First-principles data

Calculations on orthorhombic Ba₂LaGaSe₅ [Ima2, No. 46] with SCAN yield a volume of 29 Å³/atom.
With r2SCAN+U, we obtain for hexagonal VO [P6₃/mmc, No. 194] a volume of 10 Å³/atom. When VO (Fm-3m) is measured, the volume is 8.57 Å³/atom (diffraction).
Calculations on rhombohedral Mg₂TeI₂ [R3m, No. 160] with HSE06+D3 yield a volume of 29 Å³/atom.
With PBE0, we obtain for monoclinic NaAlSi₈(CN₂)₆N₈ [P2, No. 3] a volume of 13 Å³/atom.
Calculations on triclinic SrPbLa₂Ni₂Ru₂O₁₂ [P1, No. 1] with r2SCAN yield a volume of 12 Å³/atom.
Calculations on orthorhombic Lu₂W₃O₁₂ with r2SCANh yield a volume of 20 Å³/atom.
Calculations on Sr2FeTiO6 [Fm-3m] with r2SCAN yield a volume of 12 Å³/atom.
Calculations on orthorhombic Rb₂SnBr₂F₂ [Pnma, No. 62] with r2SCAN+rVV10 yield a volume of 29 Å³/atom.
Calculations on cubic NiBi₂ [Fm3̄m, No. 225] with optB88-vdW yield a volume of 25 Å³/atom.
Calculations on orthorhombic PbCdSiS₄ [Ama2, No. 40] with r2SCAN+rVV10 yield a volume of 23 Å³/atom.
Calculations on orthorhombic ZnSb₂ [Pna2₁, No. 33] with r2SCAN yield a volume of 31 Å³/atom.
Calculations on hexagonal Rb₂HfGe₃O₉ [P6₃/m, No. 176] with r2SCANh yield a volume of 16 Å³/atom.
Calculations on Al4GeO8 [P42/nnm] with r2SCAN yield a volume of 9 Å³/atom.
With r2SCAN, we obtain for rhombohedral Li₂SnS₂Cl₂ [R3̄m, No. 166] a volume of 22 Å³/atom.
With r2SCAN, we obtain for Na3LiMg4Al2(PO4)6 [C2] a volume of 10 Å³/atom.
With r2SCAN, we obtain for ZrTaMn2Ni4Sb4 [I-4] a volume of 18 Å³/atom.
With PBEsol, we obtain for Ti4VMo3C8 [R-3m] a volume of 10 Å³/atom.
With HSE06, we obtain for monoclinic TiSi₂O₆ [C2/c, No. 15] a volume of 12 Å³/atom.
With r2SCAN+rVV10, we obtain for hexagonal Ta₃NbN₆ [P6₃/mcm, No. 193] a volume of 12 Å³/atom.
Calculations on orthorhombic BiCu₂O₂(AsO₄) [Pnma, No. 62] with r2SCAN+U yield a volume of 13 Å³/atom.
With HSE06+D3, we obtain for LuScO3 [R-3] a volume of 12 Å³/atom.
Calculations on monoclinic Sr₄CdSi₇ [C2, No. 5] with r2SCAN yield a volume of 24 Å³/atom.
With r2SCAN, we obtain for tetragonal Hg₅Al₂Te₈ [I4̄m2, No. 119] a volume of 34 Å³/atom.
With r2SCAN, we obtain for monoclinic Nb₂Mo₂C₃ [C2/m, No. 12] a volume of 12 Å³/atom.